CuInGa4Se8 [P-42m] | DFT-r2SCAN | ΔHf: -0.66 eV per atom
NbWVC3 [Cm] | DFT-PBEsol | electronic density of states near the Fermi level (within about 0.2 eV): 0.662 states/eV per atom | Hill-averaged shear modulus GH: 170.3 GPa | modulus of elasticity (Hill average): 433.5 GPa | isotropically averaged Drude plasma energy: 3.807 eV | ρ0λ averaged over transport directions: 10.55 10⁻¹⁶ Ω m² | Poisson's ratio (Voigt–Reuss–Hill average): 0.272
CdHgZn2Te4 [Cm] | DFT-PBEsol (remark: without LO-TO splitting) | highest phonon wavenumber at q = 0 (without LO–TO splitting): 180 cm⁻¹
Al3As2Sb [P3m1] | r2SCAN-L (remark: doubtful) | me*: 0.13 m₀
half-Heusler VNiSb, under 2.5 GPa | DFT (LDA) | electronic density of states near the Fermi level (within about 0.2 eV): 1.051 states/eV per atom | Fermi-surface average of vF: 1.203 10⁵ m/s | spin polarization near the Fermi level: 77.64 % | maximum spin magnetic moment on a single atom: 1.571 Bohr magnetons
BaCaSnBi [Pmmm] | PBEsol+D3(BJ) (remark: doubtful: it includes the strain energy of another functional's geometry) | ΔHf: -0.72 eV per atom
Pb3SnS4 [C2/m], -0.75% biaxial strain in the (001) plane | DFT-r2SCAN (remark: without LO-TO splitting) | highest phonon wavenumber at q = 0 (without LO–TO splitting): 236 cm⁻¹
Ti2WCu6 [P6/mmm] | PET-MAD-S 1.6 (machine-learned potential) | ΔHf: 0.03 eV per atom
La2AuGe [Fm-3m] | AM05 | electronic density of states near the Fermi level (within about 0.2 eV): 1.105 states/eV per atom | Fermi-surface average of vF: 2.564 10⁵ m/s
PtGaSi [F-43m] | SG4 | elastic tensor component C44: 28.34 GPa | Poisson's ratio (Voigt–Reuss–Hill average): 0.428 | polycrystalline longitudinal elastic wave velocity vl: 4.307 km s⁻¹ | polycrystalline transverse sound velocity: 1.526 km s⁻¹ | Debye temperature (elastic): 202.9 K
Na2Li2CaP2 [R-3m], -0.8% uniaxial strain along [1-100] | DFT-PBEsol (remark: without LO-TO splitting) | highest phonon wavenumber at q = 0 (without LO–TO splitting): 420 cm⁻¹
Cd3SeTe2 [P-4m2] | PET-MAD-S 1.6 (machine-learned potential) | Tr(κL)/3 at 300 K: 4.025 W/m·K | lattice thermal conductivity κ⊥ (normal to c) at 300 K: 4.084 W/m·K | lattice thermal conductivity κL along c at 300 K: 3.909 W/m·K | Tr(κL)/3 at 300 K with zero isotopic mass variance: 4.085 W/m·K
CaCdAsH [P63mc], under uniaxial strain of +0.5% in the [11-20] direction | r2SCAN+D3(BJ) (remark: without LO-TO splitting) | highest phonon wavenumber at q = 0 (without LO–TO splitting): 1381 cm⁻¹
La6Al2O [Fm-3m] | DFT-PBEsol | electronic density of states near the Fermi level (within about 0.2 eV): 1.014 states/eV per atom | Hill-averaged shear modulus GH: 27.15 GPa | modulus of elasticity (Hill average): 66.92 GPa | elastic tensor component C11: 79.66 GPa | elastic tensor component C12: 22.71 GPa | elastic tensor component C44: 26.30 GPa
La2Rh4NiPdB2 [I4/mmm], under uniaxial strain of -1.5% in the [001] direction | DFT-r2SCAN | lattice constant a: 6.058 Å | unit-cell edge length c: 8.274 Å | crystal density: 9.581 g/cm³ | mean nearest-neighbour distance: 2.262 Å | d_min(Ni–first shell): 1.976 Å | distance from Ni to its farthest first-shell neighbor: 1.976 Å
Mg3Cu4S5Se2 [R3m] | DFT-r2SCAN | lowest zone-center optical phonon frequency (negative if imaginary): 22.13 cm⁻¹
Cs2RbRhF6 [R-3] | DFT-PBEsol | ΔHf: -2.38 eV per atom
wurtzite zinc telluride, [11-20], [0001] shear strain component = +3.6% | DFT-r2SCAN | computed Eg^dir: 1.788 eV; vs lab value: ZnTe (P63mc): band gap = 2.3 eV (nanostructure, micro-photoluminescence of single nanowires at room temperature)
Sr2GeSiN4 [I-4], in the Ca2GeSiN4 lattice | AK13 | computed Eg^dir: 4.882 eV
W2VB4 [Immm] | PET-OMAD-S (machine-learned potential) | atomic volume: 9.2 A^3/atom
MgNbPt2 [P4/mmm] | DFT (LDA) | electronic density of states near the Fermi level (within about 0.2 eV): 0.376 states/eV per atom | Fermi-surface average of vF: 6.129 10⁵ m/s
Zn6Te5Se [Cm] | HISS | atomic volume: 27.5 A^3/atom
Zn2SnSiN4 [I-4], +1% isotropic strain within the (001) plane | DFT-PBEsol | lowest zone-center optical phonon frequency (negative if imaginary): 157.1 cm⁻¹ | mean electronic dielectric constant ε∞: 6.349 | orientationally averaged refractive index in the long-wavelength limit: 2.520
Pd3AgCu2 [P-3m1] | DFT-PBEsol | compression modulus: 176 GPa